Q: What does DFT (PBE) give for silver bismuth tetraiodide [Imma] (+4.5% shear, axes [100] and [001])?
A: The E_strained − E_unstrained is 1.030 meV per atom and the shearing stress is 0.172 GPa.

Task: estimate the DFT (PBEsol) result for GeSiO4 [P63].
Answer: lattice parameter along the a axis 5.077 Å, unit cell dimension c 8.902 Å, volumetric mass density 2.753 g/cm^3 and mean nearest-neighbour (NN) spacing 1.637 Å

Q: What does SevenNet-0 (machine-learned potential) give for CrZrCN [R3m] (under biaxial strain of -0.5% in the (0001) plane) (remark: not the ground state)?
A: The E_strained − E_unstrained is 0.653 meV per atom and the half-trace of the in-plane stress tensor (compression negative) is -1.932 GPa.

Q: What does DFT (PBEsol) give for CaAl₂HfO₆ [Imm2] (under 3 GPa pressure)?
A: The maximum distance from Hf to its first-shell neighbors is 2.107 Å and the volume strain εV is -1.579 %.

Task: estimate the PBE0 result for ordered In₀.₅Ga₀.₅Sb₀.₇₅P₀.₂₅ [R3m] (+1.5% uniaxial deformation along [11-20]) (remark: doubtful: it includes the strain energy of another functional's geometry).
Answer: E_strained − E_unstrained 3.132 meV per atom

Q: What does WC give for ordered In₀.₂₅Ga₀.₂₅Al₀.₅N [P3m1]?
A: The calculated energy gap is 1.11 eV.

Task: estimate the DFT (PBE) result for β-zirconium monosilicide (under biaxial strain of -0.75% in the (010) plane).
Answer: density of states within about 0.2 eV of the Fermi energy 0.278 states/eV per atom, E_strained − E_unstrained 2.088 meV per atom and half-trace of the in-plane stress tensor (compression negative) -2.555 GPa

Q: What does DFT (PBE) give for L10 iron palladium (remark: without LO-TO splitting)?
A: The highest optical phonon frequency at Γ is 241 cm^-1.

Task: estimate the DFT-LDA result for MoSnS₄ [P-6m2] (remark: doubtful: it includes the strain energy of another functional's geometry).
Answer: formation energy per atom -0.54 eV/atom

Q: What does PET-MAD-S 1.6 (machine-learned potential) give for CuAsF₄ [Cmmm] (remark: without LO-TO splitting)?
A: The highest optical phonon frequency at Γ is 401 cm^-1.

Task: estimate the DFT (PBEsol) result for ScCuSTe [Pmm2] (-2% uniaxial strain along [001]).
Answer: E_strained − E_unstrained 1.500 meV per atom and uniaxial stress (+ tensile, − compressive) -1.122 GPa

Task: estimate the DFT (PBEsol) result for Ga3V3N8 [P-6] (+1.6% uniaxial strain along [11-20]).
Answer: mean atomic volume 12.9 Å³/atom

Q: What does DFT (PBE) give for YSc₆InN₈ [C2/m]?
A: The formation energy per atom is -1.57 eV/atom.

Q: What does PET-OMat-S (machine-learned potential) give for rutile germanium dioxide (remark: without LO-TO splitting)?
A: The highest optical phonon frequency at Γ is 780 cm^-1.
In the lab, GeO2 (P42/mnm) shows a highest zone-centre phonon of 870 cm⁻¹ (rutile, B2g Raman).

Q: What does r2SCAN+D3(BJ) give for anti-CdCl2-type cesium oxide (under biaxial strain of -1.2% in the (0001) plane)?
A: The mean atomic volume is 32.4 Å³/atom.
In the lab, unstrained Cs2O (R-3m) shows a volume of 33.10 Å³/atom (diffraction).

Q: What does DFT (PBEsol) give for Cu₆GaSn [Pmm2] (under biaxial strain of +1.6% in the (001) plane) (remark: doubtful: the k-mesh, or the interpolation on it, may be too coarse)?
A: The density of states within about 0.2 eV of the Fermi energy is 0.299 states/eV per atom.